{"compound": "γ-cuprous iodide", "method": "PBE0", "calculated smallest direct gap [eV]": 2.908, "experimental value": "band gap = 2.95 eV (298 K)"}
{"compound": "Zr3C2", "space_group": "P63/mmc", "system": "at 2 GPa", "method": "DFT-PBEsol", "density of states within about 0.2 eV of the Fermi level [states/eV per atom]": 0.215}
{"compound": "CoFe2Ni", "space_group": "P-6m2", "method": "MEAM (force field)", "volume [Å³/atom]": 11.4}
{"compound": "TlGeI3", "space_group": "R3m", "method": "GW (G₀W₀@PBE)", "calculated band gap [eV]": 1.44}
{"compound": "ordered Si0.5Ge0.5", "space_group": "P21/m", "system": "biaxially strained by -2.4% in the (001) plane", "method": "DFT-PBE", "remark": "without LO-TO splitting", "highest zone-center phonon [cm-1]": 491, "experimental value": "Si0.5Ge0.5 (diamond-type random alloy, Fd-3m): highest zone-centre phonon = 490 cm⁻¹ (film, 300 K, Raman scattering)"}
{"compound": "L12 AgAu3", "method": "EAM (force field)", "bulk modulus [GPa]": 156}
{"compound": "Ga2Au", "space_group": "P-3m1", "method": "DFT (r2SCAN)", "bulk modulus [GPa]": 70}
{"compound": "ScYAl2O6", "space_group": "R32", "system": "at 4.5 GPa", "method": "DFT (LDA)", "calculated smallest direct gap [eV]": 4.047}
{"compound": "wurtzite aluminium antimonide", "method": "HSE06@PBE", "calculated smallest direct gap [eV]": 1.594, "experimental value": "AlSb (F-43m): smallest direct gap = 2.22 eV (single crystal, 300 K, p-type, electroreflectance)"}
{"compound": "alpha-tungstic oxide", "space_group": "P4/ncc", "method": "TPSS", "remark": "doubtful: it includes the strain energy of another functional's geometry", "energy relative to the P21/c structure [meV/atom]": 2.65}
{"compound": "AlB2-type titanium diboride", "method": "DFT-PBE", "density of states within about 0.2 eV of the Fermi level [states/eV per atom]": 0.130}
{"compound": "AlGa2In3N6", "space_group": "Cm", "system": "[001] axis strained uniaxially by -0.5%", "method": "SevenNet-0 (machine-learned potential)", "energy relative to the unstrained cell [meV/atom]": 0.177, "uniaxial stress, positive in tension [GPa]": -0.834}
{"compound": "dibarium stannate (Ba2SnO4)", "space_group": "I4/mmm", "method": "DFT-PBE", "density [g/cm³]": 6.335, "mean distance to the nearest neighbour [Å]": 2.263, "lattice constant a [Å]": 4.224, "lattice constant c [Å]": 13.44, "mean distance from the Sn site to its 6 nearest neighbours [Å]": 2.106, "experimental value": "a = 4.143 Å (neutron powder diffraction); Ba2SnO4 (I4/mmm): density = 6.4 g/cm³ (nanostructure, experimental, nanocrystalline powder, hydrostatic in toluene)"}
{"compound": "VTa2MoO8", "space_group": "Cm", "system": "biaxially strained by +0.5% in the (001) plane", "method": "DFT-PBE", "volume [Å³/atom]": 13.3}
{"compound": "Sn2AuCu2Ag", "space_group": "I4mm", "method": "DFT (LDA)", "formation energy [eV/atom]": -0.06}
{"compound": "BiSrO2Cl", "space_group": "Cmcm", "method": "DFT (LDA)", "lowest optical phonon at the zone centre (negative if imaginary) [cm⁻¹]": 83.92}